First-principles data

| Formula | Symmetry | Case | experiment | Method | Remark | Result |
|---|---|---|---|---|---|---|
| orthorhombic ordered Sc₁.₅Al₀.₅N | Cmcm | - | - | r2SCAN meta-GGA | the magnetic order is undecided | maximum local magnetic moment 0.09 μ_B; spontaneous magnetization 0.06 T; magnitude of the spin polarization at the Fermi level 17 % |
| stannite CdCu₂Se₄Sn | - | - | - | r2SCAN meta-GGA | - | net magnetization 0.00 μ_B/atom |
| monoclinic In₂STe₂ | Cc | temperature: 600, bands: hse06, carriers: holes, doping: 19 | - | phonons at Γ and the response to a field (r2SCAN+rVV10) | - | low-frequency dielectric constant used as input to AMSET 12.3; effective energy of the polar optical phonons 18 meV |
| BeTe | F-43m | - | density = 5.09 g/cm³, cohesive energy = 661 kJ/mol (heats of formation) | r2SCAN meta-GGA | - | theoretical density 4.99 g cm⁻³; energy relative to the most stable decomposition products -465 meV per atom; cohesion energy 3.50 eV per atom |
| ScNi6Ge6 | P6/mmm | - | - | r2SCAN meta-GGA | - | net magnetization 0.00 μ_B/atom |
| RbInO | C2/m | - | - | r2SCAN meta-GGA | without LO-TO splitting | top zone-centre optical mode 399 cm^-1 |
| Ba3Rh(CN)3 | P63/m | - | - | strained cells' stresses (r2SCAN) | - | longitudinal modulus used as AMSET input 82 GPa |
| (0001)-oriented trigonal Ge₂Li₆Zn surface | P3m1 | - | - | r2SCAN meta-GGA | - | surface formation energy 0.54 J m-2 |
| (100)-oriented cubic B₆Ho surface | Pm3̄m | - | - | r2SCAN meta-GGA | perhaps lowered by a distortion | surface formation energy 2.07 J m-2 |
| TiPt5P | P4/mmm | - | - | r2SCAN meta-GGA | - | volume 15.2 Å3/atom |
| monoclinic OY₄Zn₂ | C2/m | - | - | r2SCAN meta-GGA | the magnetic order is undecided | net magnetization 0.26 μ_B/atom |
| orthorhombic F₃Sb | Ama2 | - | optical gap = 4.3 eV (UV-vis-NIR absorption edge) | HSE06 hybrid DFT | - | calculated E_g 5.75 eV |
| Ti4Ni4Si7 | I4/mmm | (211) surface, no spin | - | r2SCAN meta-GGA | - | surface formation energy 2.02 J m-2 |
| KUO3 | Pm-3m | - | - | r2SCAN+U | - | theoretical density 6.75 g cm⁻³; energy relative to the most stable decomposition products -64 meV per atom |
| trigonal Ba₄Nb₂O₉ | P321 | - | - | HSE06 hybrid DFT | - | calculated E_g 5.28 eV |
| monoclinic ordered Cs₀.₅Li₀.₅F | C2/c | - | - | the Bethe-Salpeter equation (on r2SCAN's bands) | - | Bethe-Salpeter binding energy E_b of the first singlet exciton 1.630 eV; exciton singlet–triplet splitting 271.1 meV; f_osc (first bright exciton, optimal polarization) 3.2 per nm³; total oscillator strength of the lowest bright exciton 1.07 per nm³; energy of the first non-dark singlet exciton relative to the lowest singlet 0.000 meV; energy of the first bright exciton relative to the lowest singlet exciton 0.000 meV |